Ga5AlN6 in P31m, (10-10) surface, 9.6 Å film by PBE0@PBE => calculated direct band gap 3.868 eV
orthorhombic CuBiSCl2 in #63, (100) surface, 8.0 Å thick film by HSEsol => calculated direct band gap 1.982 eV [expt.: bulk CuBiSCl2 (orthorhombic Cmcm): band gap 1.25 eV (powder, UV-vis-NIR diffuse reflectance)]
hexagonal La2O3 in P-3m1, (11-20) surface, 5.9 Å film by HSE06@PBE => calculated direct band gap 3.863 eV [expt.: La2O3 (C-form, Ia-3): optical gap 5.6 eV (film, onset of strong absorption, UV absorption edge)]
Na2ClF in P4/mmm by HSE => calculated direct band gap 6.837 eV
SnO2 in P3221, (0001) surface, 8.3 Å film by SCAN => calculated direct band gap 2.226 eV [expt.: bulk SnO2 (P42/mnm): band gap 3.6 eV (bulk)]
hexagonal Na3Sb by GGA-PBE => calculated direct band gap 0.402 eV [expt.: band gap 1.1 eV (hexagonal, n-type photocathode)]
scheelite ThGeO4, (001) surface, 5.7 Å thick film by r²SCAN => calculated direct band gap 4.418 eV
trigonal LaYO3 in #156, (11-20) surface, 7.6 Å thick film by HSE06@PBE => calculated direct band gap 4.533 eV
rhombohedral SnAsSe3 in #148 by DFT-LDA => calculated direct band gap 0.299 eV
GaTe in R3m, sheet, 1 layer by HSE06@PBE => calculated direct band gap 2.638 eV [expt.: GaTe (P63/mmc): smallest direct gap 1.45 eV (film, optical transmission)]
1T-HfS2 in #164, isolated sheet, 4L by HSE06@PBE => calculated direct band gap 2.886 eV
rutile TiO2 in #136, (100) surface, 11.5 Å thick film by GGA-PBE => calculated direct band gap 2.120 eV [expt.: bulk TiO2 (rutile, P42/mnm): smallest direct gap 3.2 eV]